Simulation summary

We ran DFT-r2SCAN on trigonal Al4SiC2 (P3m1) and found that its volume is 13.4 A^3/atom.

We ran DFT-r2SCAN on triclinic Hf2Ga2N (P-1) and found that its volume is 15.7 A^3/atom.

We ran DFT-r2SCAN on tetragonal InGe (P-4m2) and found that its volume is 24.8 A^3/atom.

We ran DFT-r2SCAN on K2CrMnH7 (Pca21) and found that its volume is 14.0 A^3/atom.

We ran DFT-r2SCAN on trigonal CuGeC (P-3m1) (spin polarisation off) and found that its volume is 12.8 A^3/atom.

We ran r²SCAN+rVV10 on orthorhombic Nb2Ni3P4 (Pnma) and found that its volume is 14.0 A^3/atom.

When monoclinic Hg2GeBi4 (Pm) is calculated with r²SCAN+rVV10, the volume is 31.5 A^3/atom.

When orthorhombic Ba2BiGaO5 (Pbcm) is calculated with r²SCAN+U, the volume is 16.2 A^3/atom.

When hexagonal Hf2CuSi3 (P63/mmc) is calculated with DFT-r2SCAN, the volume is 14.6 A^3/atom.

When orthorhombic BaZnPtTe3 (Cmc21) is calculated with DFT-r2SCAN, the volume is 30.2 A^3/atom.

When tetragonal Pt2MnAl (I4/mmm) is calculated with DFT-r2SCAN, the volume is 14.7 A^3/atom.

When YSi2N3 (P21/c) is calculated with DFT-r2SCAN, the volume is 12.8 A^3/atom.

We ran r²SCAN+rVV10 on cubic FePdSb6 (Pn-3) and found that its volume is 24.4 A^3/atom.

We ran r²SCAN+rVV10 on orthorhombic barium titanium trisulfide (Pnma) and found that its volume is 22.5 A^3/atom. In experiments on BaTiS3 (P63/mmc), the volume is 22.92 Å³/atom (diffraction).

When orthorhombic MgAl2TiO6 (Pna21) is calculated with DFT-r2SCAN, the volume is 9.7 A^3/atom.

We ran DFT-r2SCAN on tetragonal Ni9Sn (P4/mmm) and found that its volume is 11.3 A^3/atom.

When BiInWSe5 (P-1) is calculated with r²SCAN+rVV10, the volume is 25.5 A^3/atom.

We ran r²SCAN+rVV10 on orthorhombic LaHfO2(AsO4) (Pbcn) and found that its volume is 12.8 A^3/atom.

We ran DFT-r2SCAN on monoclinic AlTi3N5 (Cm) and found that its volume is 10.6 A^3/atom.

When monoclinic Ba5CAs2 (C2) is calculated with DFT-r2SCAN, the volume is 39.5 A^3/atom.

When triclinic FeIn2Se3S (P1) is calculated with r²SCAN+rVV10, the volume is 26.2 A^3/atom.

When orthorhombic Hf2ZnSi4 (Cmcm) is calculated with DFT-r2SCAN, the volume is 15.9 A^3/atom.

When arsenopyrite-type FeAsTe is calculated with DFT-PBEsol, the volume is 17.4 A^3/atom.

We ran DFT-r2SCAN on As2Se3 (Pbcn) and found that its volume is 32.6 A^3/atom. In the lab, As2Se3 (P21/c) shows a volume of 25.62 Å³/atom (diffraction).

We ran r²SCAN+U on NaCuO2 (C2/m) and found that its volume is 11.3 A^3/atom. When NaCuO2 (C2/m) is measured, the volume is 11.44 Å³/atom (diffraction).

We ran r²SCAN+U on CuTiO2 (Pmma) and found that its volume is 11.8 A^3/atom.

We ran DFT-r2SCAN on triclinic Ta3Ni2Ga (P-1) and found that its volume is 14.5 A^3/atom.

We ran DFT-r2SCAN on trigonal Sc2IrO6 (P321) and found that its volume is 11.7 A^3/atom.

When monoclinic Hg4PoTe3 (Cm) is calculated with r²SCAN+rVV10, the volume is 34.3 A^3/atom.

When monoclinic Cu3RuO4 (P2/m) is calculated with DFT-r2SCAN, the volume is 11.5 A^3/atom.

When monoclinic CaIr2O5 (P2/m) is calculated with DFT-r2SCAN, the volume is 11.4 A^3/atom.

We ran r²SCAN+rVV10 on trigonal Ga2SbAs3 (P31) and found that its volume is 25.0 A^3/atom.